Simulation summary

| crystal | symmetry | case | lab value | theory | mean atomic volume [Å³ per atom] |
|---|---|---|---|---|---|
| TiSi | Fm3̄m, #225 | - | - | LDA | 15.5 |
| orthorhombic CrVO4 | Cmcm | -1.5% uniaxial strain along [001] | unstrained CrVO4 (Cmcm): volume = 11.38 Å³/atom (diffraction) | PET-OMat-S (machine-learned potential) | 12.1 |
| Cr₂OSCl₂ | Pmm2, #25 | - | - | rev-vdW-DF2 | 18.1 |
| Hf2NbN3 | I4/mmm | +2.4% uniaxial strain along [001] | - | PBEsol | 11.3 |
| RuWO₄ | P4̄2₁m, #113 | - | - | PET-OMat-S (machine-learned potential) | 11.3 |
| InBa₂SbO₆ | R3̄, #148 | - | - | MACE-MPA-0 (machine-learned potential) | 14.8 |
| Sn₃Si₃C₄Ge₂ | P3m1, #156 | - | - | rev-vdW-DF2 | 17.1 |
| Ti3O | P312 | - | Ti3O (P-31c): volume = 13.72 Å³/atom (diffraction) | CHGNet 0.3.0 (machine-learned potential) | 13.7 |
| RbCl | Pm-3m | +1.2% biaxial strain in the (110) plane | unstrained RbCl (Fm-3m): volume = 35.63 Å³/atom (diffraction) | MACE-MPA-0 (machine-learned potential) | 32.2 |
| ScBN₂ | Cm, #8 | - | - | PBE+D3(BJ) | 10.1 |
| SnCdO₂ | P4mm, #99 | under 2 GPa pressure | - | PBE+D3(BJ) | 15.9 |
| GaLuO₃ | P3m1, #156 | (0001) plane strained biaxially by -1.2% | - | MACE-MPA-0+D3(BJ) (machine-learned potential) | 12.1 |
| Hf₃N₄ | Fd3̄m, #227 | - | Hf3N4 (I-43d): volume = 10.75 Å³/atom (diffraction) | PET-MAD-S 1.6 (machine-learned potential) | 13.1 |
| CdPbTe₂ | R3̄m, #166 | - | - | PBEsol | 30.1 |
| MgSnCS | R3m | - | - | PET-MAD-S 1.6 (machine-learned potential) | 20.5 |
| ZnMgO₂ | P3m1, #156 | uniaxial strain ∥ [0001]: -0.8% | - | LDA | 11.5 |